DFT results

At the HSE06+D3 level, chalcopyrite silver aluminium sulfide (I-42d) shows a calculated minimum vertical gap between the valence and conduction bands of 3.29 eV. In experiments on it, the band gap is 3.13 eV (single crystal, room-temperature gap). At the HSE06+D3 level, orthorhombic dysprosium orthoferrite shows a formation energy per atom of -2.85 eV atom⁻¹. Measurements on it find a formation enthalpy of -1379 kJ/mol (compiled experimental thermochemistry). According to MS2, pyrite iron(II) disulfide has a shear modulus (isotropic average) of 141 GPa, an isotropic modulus of elasticity E of 317 GPa, a polycrystalline Poisson's ratio ν of 0.125, a second-order elastic constant C11 of 384 GPa, a second-order elastic constant C12 of 19.7 GPa and a second-order elastic constant C13 of 19.7 GPa. As measured, FeS2 (Pa-3) has a shear modulus of 125.7 GPa (pyrite, single crystal, 298 K), a Young's modulus of 299.9 GPa (pyrite), a Poisson's ratio of 0.137 (pyrite), a C11 of 361 GPa (cubic, single crystal) and a C12 of 32 GPa (single crystal, x-ray thermal diffuse scattering). At the OFR2 level, CsCl-type MgAg shows a bulk modulus K of 75 GPa. In experiments on it, the bulk modulus is 68.6 GPa (beta', single crystal, 77 K, from single-crystal elastic constants). According to DFT (PBEsol), CsVO3 (Pbcm) has a calculated bandgap of 3.11 eV. As measured, it has an optical gap of 3.4 eV (absorption edge, approximate). According to B3LYP, chalcopyrite silver thiogallate has an ε_inf of 5.79. Experiment gives it an electronic permittivity of 5.7 (optical reflectivity). According to revPBE+D3, wurtzite AlN (P63mc) has a total (electronic + ionic) dielectric constant of 8.5. As measured, AlN (P63mc) has a static permittivity of 8.8 (at 10 GHz). According to r2SCAN meta-GGA, calcium titanium silicate (C2/c) has a volume per atom of 11.5 Å^3/atom. Experiment gives it a volume of 11.43 Å³/atom (diffraction). At the DFT-LDA level, 6H-B Ba3NiSb2O9 shows a unit-cell edge length a of 5.710 Å and a c lattice constant of 14.155 Å. In the lab, it shows a = 5.837, c = 14.392 Å (diffraction). At the MS2 level, orthorhombic calcium tin oxide shows a second-order elastic constant C33 of 245 GPa, a second-order elastic constant C44 of 72.9 GPa and a second-order elastic constant C66 of 91.2 GPa. According to DFT-LDA, the lanthanum cobalt germanide LaCoGe3 (I4mm) has a net magnetic moment μ of 0.00 μ_B/atom. At the r2SCAN meta-GGA level, kesterite CZGSe shows a formation energy per atom of -0.44 eV atom⁻¹. At the revPBE+D3 level, terbium orthophosphate (I41/amd) shows a bulk modulus K of 144 GPa. According to vdW-DF2, monoclinic strontium aluminate has a volume per atom of 14.5 Å^3/atom. In the lab, it shows a volume of 13.71 Å³/atom (diffraction). At the RPBE level, the Co-Ga compound CoGa3 (P42/mnm) shows a unit-cell edge length a of 6.317 Å and a c lattice constant of 6.551 Å. In experiments on it, a = 6.23, c = 6.431 Å. According to r2SCAN+rVV10, the Sc-Co compound Sc2Co (I4/mcm) has a formation energy per atom of -0.13 eV atom⁻¹. Experiment gives it a formation enthalpy of -80.09 kJ/mol (powder, direct synthesis calorimetry). At the vdW-DF-cx level, CdI2-type tin(IV) selenide shows a calculated minimum vertical gap between the valence and conduction bands of 0.80 eV. Experiment gives it a smallest direct gap of 1.62 eV (optical measurement). At the HSE06+D3 level, yttrium nickel borocarbide (I4/mmm) shows a ΘD of 544 K. Experiment gives it a Debye temperature of 501 K (single crystal, 77 K, from elastic constants, from ultrasonic single-crystal elastic constants). At the r2SCAN+D3 level, sodium trititanate (P21/m) shows a unit-cell edge length a of 8.493 Å, a b of 3.777 Å, a c lattice constant of 9.093 Å and a lattice angle β of 101.81 deg. At the r2SCAN+rVV10 level, cerium dialuminide (Fd-3m) shows a formation energy per atom of -0.50 eV atom⁻¹. Experiment gives it a formation enthalpy of -150 kJ/mol (give or take 0.021, at 300 K, by direct isoperibol calorimetry). According to r2SCAN+D3, hafnium indium carbide MAX phase (P63/mmc) has a volume per atom of 17.4 Å^3/atom. According to DFT (PBE), rock-salt europium(II) telluride (Fm-3m) has a Eu spin magnetic moment ms of 6.85 μB. As measured, EuTe (Fm-3m) has an ordered moment of 6.94 μB (NaCl type, for Eu, extrapolated to 0 K). At the r2SCAN meta-GGA level, c-silicon (remark: of the electrons alone, at long wavelengths) shows a refr. index of 3.39. Experimentally, it has a refractive index of 3.4 (rounded). At the HSE06 hybrid DFT level, europium manganite (Pnma) shows a net magnetic moment μ of 0.40 μ_B/atom.